At the PET-MAD-S 1.6 (machine-learned potential) level, monoclinic Sc2InN3 [C2/m, #12] shows a heat of formation of -1.44 eV/atom.
According to DFT (PBE), CSi5 [C2/m] has a heat of formation of 0.21 eV/atom.
According to PBEsol+D3(BJ), a sheet of BiSbSe3 [R3m] (1 layer) has a heat of formation of -0.24 eV/atom.
At the MACE-MPA-0 (machine-learned potential) level, β-Sn3N4 [P63/m] shows a heat of formation of 0.24 eV/atom.
At the PET-MAD-S 1.6 (machine-learned potential) level, orthorhombic PtPdZn2 [Pmmm, #47] shows a heat of formation of -0.63 eV/atom.
At the DFT (PBE) level, ferroelectric LiTaO3 [R3c, #161] shows a heat of formation of -2.71 eV/atom. In the lab, it shows a formation enthalpy of -1416 kJ/mol (rhombohedral, powder, 298 K, oxide melt solution calorimetry with thermochemical cycle).
According to SevenNet-0 (machine-learned potential), triclinic In5Ga3O12 [P1, #1] has a heat of formation of -1.64 eV/atom.
According to DFT (PBE), orthorhombic LiYAlSi2 [Imm2, #44] has a heat of formation of -0.36 eV/atom.
At the PET-OMat-S (machine-learned potential) level, a sheet of Bi2Sb2TeSe5 shows a heat of formation of -0.28 eV/atom.
According to DFT (PBE), hexagonal CoAg [P-6m2, #187] (remark: doubtful: it includes the strain energy of another functional's geometry) has a heat of formation of 0.51 eV/atom.
At the RPBE level, trigonal Ti2MnFe9N3 [P-3m1, #164] (remark: doubtful: it includes the strain energy of another functional's geometry) shows a heat of formation of -0.05 eV/atom.
At the PW91 level, orthorhombic Nb3N5 [Cmcm, #63] (remark: doubtful: it includes the strain energy of another functional's geometry) shows a heat of formation of -1.14 eV/atom.
At the vdW-DF-cx level, In2Ga2SSe3 [P3m1] (remark: doubtful: it includes the strain energy of another functional's geometry) shows a heat of formation of -0.56 eV/atom.
At the RPBE level, monoclinic CuGaSeTe [Cc, #9] (remark: doubtful: it includes the strain energy of another functional's geometry) shows a heat of formation of -0.32 eV/atom.
At the DFT (PBE) level, monoclinic Cu3AgIn4S8 [C2, #5] (remark: doubtful: it includes the strain energy of another functional's geometry) shows a heat of formation of -0.44 eV/atom.
At the r2SCAN meta-GGA level, tetragonal In2Te5 [I4/m, #87] (remark: doubtful: it includes the strain energy of another functional's geometry) shows a heat of formation of -0.31 eV/atom. When In2Te5 (phase not stated) is measured, the formation enthalpy is -175.3 kJ/mol (298.15 K).
According to SevenNet-0 (machine-learned potential), cubic ScAgCdAl [F-43m, #216] has a heat of formation of -0.25 eV/atom.
At the PET-OMat-S (machine-learned potential) level, rhombohedral Cd8Te3SSe4 [R3m, #160] shows a heat of formation of -0.55 eV/atom.
At the PBE+D3(BJ) level, tetragonal In4Sb2AsP [P-42m, #111] shows a heat of formation of -0.09 eV/atom.
At the DFT (PBEsol) level, cubic Na2WO4 [Fd-3m, #227] (remark: doubtful: it includes the strain energy of another functional's geometry) shows a heat of formation of -2.17 eV/atom. Experimentally, it has a formation enthalpy of -369 kcal/mol (298 K).
According to WC, orthorhombic WTiO4 [Pmma, #51] has a heat of formation of -2.51 eV/atom.
According to LAK, rhombohedral perovskite LaAlO3 has a heat of formation of -3.67 eV/atom. In the lab, it shows a formation enthalpy of -1801.6 kJ/mol (perovskite, 298 K).
At the AM05 level, orthorhombic HfNbTiGeO8 [P222, #16] (remark: doubtful: it includes the strain energy of another functional's geometry) shows a heat of formation of -2.69 eV/atom.
At the rev-vdW-DF2 level, monoclinic HfTaSe4 [P2/m, #10] (remark: doubtful: it includes the strain energy of another functional's geometry) shows a heat of formation of -1.04 eV/atom.